First-principles data

In the lab, BiOCl (P4/nmm) shows a band gap of 3.44 eV (tetragonal, powder, UV-vis diffuse reflectance). HSEsol gives tetragonal bismuth(III) oxychloride [P4/nmm] a calculated Eg of 3.47 eV.
Experiment gives CaI2 (P-3m1) a band gap of 6.0 eV. PBE0 predicts that calcium diiodide (CaI2) [P-3m1] has a calculated Eg of 5.73 eV.
r²SCANh gives KSbSe2 [P-1] a calculated Eg of 2.24 eV.
Measurements on Pb2V2O5(SeO3)2 (triclinic) find a band gap of 2.39 eV. an optimally tuned hybrid with spin-orbit coupling predicts that Pb2V2O5(SeO3)2 [P-1] (on the r2SCAN structure) has a calculated Eg of 4.12 eV.
B3LYP gives orthorhombic europium manganite a calculated Eg of 1.79 eV.
In the lab, ZnIn2Te4 (I-4) shows a band gap of 1.4 eV (roughly, a direct gap, at an unstated temperature, by optical absorption). B3LYP gives defect chalcopyrite zinc indium telluride a calculated Eg of 1.79 eV.
G0W0@PBE predicts that strontiofluorite (strontium difluoride) (on the r2SCAN structure) has a calculated Eg of 10.78 eV.
In the lab, Zn3As2 (tetragonal) shows a band gap of 0.93 eV (300 K). evGW0 gives trizinc diarsenide (Zn3As2) [P42/nmc] (on the r2SCAN structure) a calculated Eg of 0.63 eV.
Experimentally, CdCr2Se4 (Fd-3m) has a band gap of 1.3 eV (300 K). r²SCANh gives cadmium selenochromite spinel a calculated Eg of 1.36 eV.
HSEsol predicts that BaTiSi3O9 [P-6c2] has a calculated Eg of 5.18 eV.
r²SCAN+rVV10 predicts that dicesium chromate (Cs2CrO4) [Pnma] has a calculated Eg of 3.48 eV.
As measured, Sn3N4 (Fd-3m) has a band gap of 1.55 eV (γ, spinel). G0W0@PBE gives spinel Sn3N4 [Fd-3m] (on the r2SCAN structure) a calculated Eg of 1.36 eV.